With r2SCAN, we obtain for ZnPdTi4 (P4/mmm, tetragonal) a calculated band gap of 0.00 eV.
With G0W0 with spin-orbit coupling, we obtain for MgTe (F-43m, cubic) a calculated band gap of 3.93 eV. Experimentally, MgTe (F-43m) has a band gap of 3.5 eV (quoted in the Experimental column of Table 1).
Calculations on Al2Mg3Se6 (R-3m, rhombohedral) with r²SCAN+rVV10 yield a calculated band gap of 1.87 eV.
Calculations on PtSi3P2 (P1, triclinic) with DD-RSH-CAM with spin-orbit coupling yield a calculated band gap of 0.78 eV.
With r2SCAN, we obtain for AgNa2P (Cmcm, orthorhombic) a calculated band gap of 0.99 eV.
With r2SCAN, we obtain for PrTl7 (Fm-3m) (no spin) (remark: 4f levels left out) a calculated band gap of 0.00 eV.
Calculations on Os2Ge3 (P-4c2, tetragonal) with GW (G0W0 from r²SCAN) yield a calculated band gap of 1.19 eV.
With r²SCAN+U, we obtain for FeZnSi2O6 (C2/c, monoclinic) a calculated band gap of 2.58 eV.
Calculations on Al2CS (I-42d, tetragonal) with HSE06 yield a calculated band gap of 2.52 eV.
Calculations on Tl3HoS3 (P21/m) with GW (G0W0 from r²SCAN) (remark: 4f levels left out) yield a calculated band gap of 1.95 eV.
Calculations on SiP2O7 (P21/c, monoclinic) with HSE06 yield a calculated band gap of 7.58 eV.
Calculations on cubic elpasolite LaLiCs2Br6 with r²SCAN+rVV10 yield a calculated band gap of 4.45 eV.
Calculations on HgMg4S5 (R3m, rhombohedral) with GW (G0W0 from r²SCAN) yield a calculated band gap of 2.69 eV.
With r²SCAN+rVV10, we obtain for AgHgSbSe2 (P21/m) a calculated band gap of 0.28 eV.
With r²SCAN+rVV10, we obtain for KDy2Cu3S5 (Cmcm) (remark: 4f levels left out) a calculated band gap of 1.56 eV.
With HSE06, we obtain for AlGeTe (R-3m, rhombohedral) a calculated band gap of 1.26 eV.